In experiments on Nb (Im-3m), the volume is 18.56 Å³/atom (diffraction). SCAN gives Nb a volume per atom of 18.1 Å^3/atom.
Experiment gives MgSiO3 (Pbca) a volume of 10.42 Å³/atom (diffraction). rigid-ion Morse (force field) predicts that MgSiO3 in R32 has a volume per atom of 9.1 Å^3/atom.
DFT (LDA) predicts that ZrPdS4 in P2/m has a volume per atom of 18.7 Å^3/atom.
DFT-PBEsol gives La2RuAlO6 in P4/mmm a volume per atom of 11.4 Å^3/atom.
GFN1-xTB (tight binding) gives SnSi9 in I-4m2 (+0.5% uniaxial strain along [001]) a volume per atom of 22.9 Å^3/atom.
DFT-PBEsol predicts that ordered NbAs0.5P0.5 in Pc (under uniaxial strain of -1% in the [100] direction) has a volume per atom of 16.3 Å^3/atom.
rev-vdW-DF2 gives MgSnO2 in Amm2 a volume per atom of 13.9 Å^3/atom.
DFT (LDA) gives CrTaTe4 in P2/m a volume per atom of 24.6 Å^3/atom.
DFT-PBE predicts that ordered PbZr0.5Hf0.5O3 in I4mm has a volume per atom of 14.7 Å^3/atom.
DFT (r2SCAN) predicts that Ti2N2O in Cmc21 (-3% biaxial strain in the (100) plane) has a volume per atom of 15.8 Å^3/atom.
EAM (force field) gives B2 ZrPd in Pm-3m a volume per atom of 19.6 Å^3/atom.
Experiment gives YSb (Fm-3m) a volume of 29.28 Å³/atom (diffraction). AM05 predicts that B1 YSb has a volume per atom of 28.7 Å^3/atom.